First-principles data

At the r²SCAN level, CdSe4SnZn (space group I-4) (+2% (001) biaxial strain, out-of-plane dimension fixed) (remark: without LO-TO splitting) shows a highest optical phonon frequency at Γ of 232 1/cm.
At the GGA-PBEsol level, Ga2STe2 (space group Imm2) (remark: without LO-TO splitting) shows a highest optical phonon frequency at Γ of 359 1/cm.
According to GGA-PBEsol, Mg6NiPtPd4 (space group I4/mmm) (+1.6% uniaxial strain along [001]) (remark: without LO-TO splitting) has a highest optical phonon frequency at Γ of 330 1/cm.
At the GGA-PBEsol level, BaO8P2Zr (space group P-3m1) (remark: without LO-TO splitting) shows a highest optical phonon frequency at Γ of 1171 1/cm.
At the GGA-PBEsol level, PtRh2Sn (space group P4/mmm) (remark: without LO-TO splitting) shows a highest optical phonon frequency at Γ of 219 1/cm.
At the GGA-PBEsol level, hexagonal Ga2S3 (space group P6_1) ((0001) in-plane biaxial strain of -1%) (remark: without LO-TO splitting) shows a highest optical phonon frequency at Γ of 396 1/cm. Experiment gives unstrained Ga2S3 (Cc) a highest zone-centre phonon of 411 cm⁻¹ (powder, infrared spectroscopy).
According to r2SCAN+rVV10, Ge3S4Sn (space group Pm) (remark: without LO-TO splitting) has a highest optical phonon frequency at Γ of 328 1/cm.
According to optB88-vdW, Ca2Rh (space group I4/mmm) (remark: without LO-TO splitting) has a highest optical phonon frequency at Γ of 226 1/cm.
According to rVV10, PtS4Se2Sn2 (space group C2/m) (+1% (100) biaxial strain, out-of-plane dimension fixed) (remark: without LO-TO splitting) has a highest optical phonon frequency at Γ of 295 1/cm.
According to HSE03, CaAuCu (space group Imm2) (remark: without LO-TO splitting) has a highest optical phonon frequency at Γ of 200 1/cm.
According to SevenNet-0 (machine-learned potential), NbCo2Cu (space group Fm-3m) (on the lattice of NbCo2Al) (remark: without LO-TO splitting) has a highest optical phonon frequency at Γ of 159 1/cm.
At the r²SCAN level, K2Li4PSb (space group Pmm2) (remark: without LO-TO splitting) shows a highest optical phonon frequency at Γ of 455 1/cm.
At the r²SCAN level, CSi (space group P3m1) (remark: without LO-TO splitting) shows a highest optical phonon frequency at Γ of 944 1/cm. In the lab, CSi (3-layer polytype, F-43m) shows a highest zone-centre phonon of 795 cm⁻¹ (Raman).
According to HISS, FeGa2Si (space group P63/mmc) (-3.6% biaxial strain in the (0001) plane) (remark: without LO-TO splitting) has a highest optical phonon frequency at Γ of 479 1/cm.
At the r²SCAN level, GeIr3La2 (space group R-3m) (remark: without LO-TO splitting) shows a highest optical phonon frequency at Γ of 213 1/cm.
At the r²SCAN level, MoN2Ti2V (space group Imm2) ([001] axis strained by -3%, remaining dimensions unchanged) (remark: without LO-TO splitting) shows a highest optical phonon frequency at Γ of 667 1/cm.
At the r²SCAN level, Lu3P6YZr2 (space group Amm2) ((010) in-plane biaxial strain of +0.75%) (remark: without LO-TO splitting) shows a highest optical phonon frequency at Γ of 347 1/cm.
According to GGA-PBEsol, BaCu2InS4 (space group I-42m) (remark: without LO-TO splitting) has a highest optical phonon frequency at Γ of 329 1/cm.
At the HSE level, Cd2Cl7K3 (space group I4/mmm) (remark: without LO-TO splitting) shows a highest optical phonon frequency at Γ of 245 1/cm.
At the r²SCAN level, Sc2TaAsO8 (space group Cmmm) (remark: without LO-TO splitting) shows a highest optical phonon frequency at Γ of 837 1/cm.
According to r²SCAN, CsCo2P2 (space group I4/mmm) (-1.6% uniaxial strain along [001]) (remark: without LO-TO splitting) has a highest optical phonon frequency at Γ of 391 1/cm.
According to HSE, Al3BNi8 (space group P422) (remark: without LO-TO splitting) has a highest optical phonon frequency at Γ of 576 1/cm.
According to r²SCAN, HfSnW (space group I4/mmm) (remark: without LO-TO splitting) has a highest optical phonon frequency at Γ of 206 1/cm.
According to HSE, Cu4Fe2GeS8Si (space group Pm) (remark: without LO-TO splitting) has a highest optical phonon frequency at Γ of 517 1/cm.